Computed values

PBEsol+D3(BJ) run on 4H-SnS₂, two-dimensional crystal, 2 ML (remark: doubtful) finished: electron affinity (EA) = 5.39 eV; vs measured: SnS2 (P-3m1): electron affinity = 4.16 eV (single crystal, 300 K, slight surface contamination, possible band bending, XPS and IPES)
SevenNet-0 (machine-learned potential) run on cubic Ta(001) [Im3̄m], 11.5 Å slab finished: surface energy = 2.67 J m⁻²; vs measured: Ta (Im-3m): mean surface energy = 2.5 J/m² (solid-vapor, at the melting point)
r²SCAN0 run on ZnWO4 [C2/c], sheet, 3 layers finished: electron affinity (EA) = 3.68 eV
DFT (PBE) run on rhombohedral ordered PbS₀.₅Se₀.₅(112̄0) [R3̄m], 6.4 Å slab finished: work function = 4.14 eV
rev-vdW-DF2 run on 2H-WSSe, two-dimensional crystal, 4 ML (remark: doubtful) finished: work function = 5.91 eV
DFT (PBEsol) run on Sc3CdAg2Sn3 [Amm2] finished: ρ = 7.143 g/cc, average nearest-neighbor distance ⟨dNN⟩ = 2.819 Å, lattice parameter a = 4.339 Å, length of lattice vector b = 12.22 Å, lattice parameter c = 7.181 Å, average nearest-neighbor distance around Ag (CN = 12) = 3.089 Å
DFT (PBEsol) run on Pb4SnSe5 [I4/mmm] finished: elastic stiffness c44 = 17.17 GPa, Poisson's ratio from the Hill-averaged bulk and shear moduli = 0.263, polycrystalline longitudinal elastic wave velocity vl = 3.435 km s⁻¹, transverse acoustic velocity vT in polycrystalline form = 1.947 km s⁻¹, Debye temperature (elastic) = 212.3 K
DFT-LDA run on orthorhombic ordered CrAs₀.₅Sb₀.₅(100) [Pmn2₁], 7.3 Å slab (remark: doubtful: it includes the strain energy of another functional's geometry) finished: surface energy = 1.44 J m⁻²
DFT (PBE) run on MnP-type CrP [Pnma], (001) surface, 8.9 Å film (remark: doubtful) finished: surface energy = 2.04 J m⁻²
DFT (r2SCAN) run on trigonal HfTi₂C₃(101̄0) [P3̄m1], 10.9 Å slab finished: work function = 4.04 eV
SevenNet-l3i5+D3(BJ) (machine-learned potential) run on orthorhombic HfO₂ [Pbca] finished: atomic volume = 11.5 Å³ per atom; vs measured: volume = 11.04 Å³/atom (diffraction)
DFT (r2SCAN) run on MAX-phase Mo₂GaC, neutral Mo vacancy (VMo), cell size N_atoms = 32 finished: density of states N(E) averaged over approximately EF ± 0.4 eV = 0.507 states/eV per atom
DFT (PBE) run on tetragonal CoPdGeSi(110) [P4mm], 9.3 Å slab finished: work function = 4.72 eV
DFT (PBEsol) run on cubic YF₃ [Pm3̄m], In replacing Y (InY), 1 out of 8 finished: substitution energy = 6.50 eV
DFT-LDA run on NaSi2 [P4132], neutral Na vacancy, 24-atom cell finished: calculated E_LUMO − E_HOMO = 0.000 eV
DFT (r2SCAN) run on stishovite (SiO2) [P42/mnm], (100) surface, 14.8 Å film finished: VBM depth below vacuum = 9.01 eV; vs measured: SiO2 (amorphous): ionisation energy = 9.4 eV